Within DFT (PBEsol), orthorhombic germanium ditelluride (GeTe<sub>2</sub>) [Fdd2] (+3% (001) biaxial strain, out-of-plane dimension fixed) (remark: without LO-TO splitting) is found to have a highest-frequency Γ mode without LO–TO splitting of 246 cm⁻¹.

tetragonal Sr<sub>2</sub>TiSnO<sub>6</sub> [I4/m] was studied in rigid-ion Morse (force field) (remark: doubtful: the cell and its end members may not have kept one structure), where its E<sub>mix</sub> (ref. SrTiO<sub>3</sub> and SrSnO<sub>3</sub>, both I4/mcm) equals -0.934 meV per atom.

Within WC, tetragonal Zn<sub>2</sub>PtAg [P4/mmm] is found to have an average volume per atom of 15 Å^3/atom.

Within r2SCAN meta-GGA, Cs4BeSb2 [R-3m] (on the lattice of Cs4BeAs2) is found to have a static relative permittivity of 7.

Within rVV10, monoclinic ordered YInSe<sub>2.5</sub>S<sub>0.5</sub> [Cm] ([001] axis strained uniaxially by -3%) is found to have a softest optical mode frequency at q = 0 (negative if unstable) of 26.23 cm⁻¹.

tetragonal ordered Ba<sub>0.5</sub>Ca<sub>0.5</sub>MoN [P-4m2] was studied in r2SCAN meta-GGA, where its near-Fermi-level density of states (DOS, window half-width ≈ 0.2 eV) equals 0.351 states/eV per atom, its isotropically averaged Drude plasma energy equals 3.707 eV, its in-plane Drude plasma frequency equals 4.309 eV, its ρ<sub>0λ</sub> averaged over transport directions equals 19.47 10⁻¹⁶ Ω m² and its resistivity–mean free path product in the basal plane equals 14.26 10⁻¹⁶ Ω m².

Within HSE06 hybrid DFT, orthorhombic TaW<sub>3</sub>Ni<sub>2</sub> [Fmm2] is found to have a formation energy from the elements of 0.1 eV/atom.

tetragonal MgAg<sub>2</sub>SiSe<sub>4</sub> [I-42m] was studied in HISS, where its hole effective mass (harmonic mean over directions) equals 0.823 m_0, its Hill-averaged shear modulus G<sub>H</sub> equals 17.20 GPa, its Young's modulus (Voigt–Reuss–Hill average) equals 46.64 GPa, its stiffness matrix element C11 equals 69.15 GPa, its stiffness matrix element C12 equals 47.58 GPa and its stiffness matrix element C13 equals 45.25 GPa.

Within MACE-MPA-0 (machine-learned potential), tetragonal Ag<sub>2</sub>ZnPbTe<sub>4</sub> [I-42m] (under an applied pressure of 3 GPa) (remark: without LO-TO splitting) is found to have a highest-frequency Γ mode without LO–TO splitting of 193 cm⁻¹.

BaMgPd2Zn2 [P-3m1] (+0.5% biaxial strain in the (11-20) plane) was studied in r2SCAN meta-GGA, where its average volume per atom equals 22 Å^3/atom.

HfNi2Si2 [I4/mmm] (+2% uniaxial strain along [001], other dimensions held) was studied in r2SCAN meta-GGA, where its near-Fermi-level density of states (DOS, window half-width ≈ 0.2 eV) equals 0.533 states/eV per atom, its isotropically averaged Drude plasma energy equals 5.344 eV, its in-plane Drude plasma frequency equals 4.594 eV, its Drude ħω_p (c-axis component) equals 6.593 eV, its ρ<sub>0λ</sub> averaged over transport directions equals 9.974 10⁻¹⁶ Ω m² and its resistivity–mean free path product in the basal plane equals 12.30 10⁻¹⁶ Ω m².

Within r²SCAN+D3(BJ), rhombohedral Bi<sub>3</sub>ScSe<sub>3</sub>Te<sub>3</sub> [R3m] is found to have a calculated smallest direct gap of 1.040 eV.

Within MACE-MPA-0 (machine-learned potential), cubic Cu<sub>6</sub>SiO<sub>8</sub> [F-43m] (remark: without LO-TO splitting) is found to have a highest-frequency Γ mode without LO–TO splitting of 770 cm⁻¹.

trigonal NiCuSb<sub>2</sub> [P-3m1] was studied in DFT (PBEsol), where its softest optical mode frequency at q = 0 (negative if unstable) equals 116.9 cm⁻¹.

Experiment gives AlN (F-43m) a smallest direct gap of 5.93 eV (film, spectroscopic ellipsometry). Within DFT (PBEsol), zincblende aluminum nitride ([110] axis strained uniaxially by -3%) is found to have a calculated smallest direct gap of 3.970 eV.

Ca4Pd4ZnHg [C2/m] was studied in HSEsol+SOC, where its average volume per atom equals 21 Å^3/atom.

Measurements on unstrained SrRuO3 (phase not stated) find a band gap of 0 eV (metallic, no gap). tetragonal perovskite SRO [I4/mcm] ([001] axis strained uniaxially by +1%) was studied in r2SCAN meta-GGA, where its calculated electronic band gap equals 0.0 eV.

Within r2SCAN meta-GGA, orthorhombic Hf<sub>2</sub>RuN<sub>3</sub> [Immm] (remark: without LO-TO splitting) is found to have a highest-frequency Γ mode without LO–TO splitting of 608 cm⁻¹.

Within rMS-RPBEl, hexagonal YHfN [P-6m2] is found to have an average volume per atom of 18 Å^3/atom.

Within r2SCAN meta-GGA, tetragonal NiZnSi [P4<sub>2</sub>/mmc] is found to have an average volume per atom of 14 Å^3/atom.

Within HSE03, tetragonal ordered Zr<sub>0.5</sub>Ti<sub>0.5</sub>AgSi<sub>2</sub> [P4mm] is found to have a near-Fermi-level density of states (DOS, window half-width ≈ 0.2 eV) of 0.370 states/eV per atom.

Within LDA+SOC, monoclinic Co<sub>2</sub>Pt<sub>2</sub>Al [C2/m] is found to have a net spin moment of 0.6 μB per atom.

Within r2SCAN meta-GGA, CoSi [Pnma] (+1.2% biaxial strain in the (001) plane) is found to have a calculated electronic band gap of 0.0 eV.

Within r2SCAN meta-GGA, rhombohedral RaSrBiAsO<sub>6</sub> [R3] is found to have an average volume per atom of 14 Å^3/atom.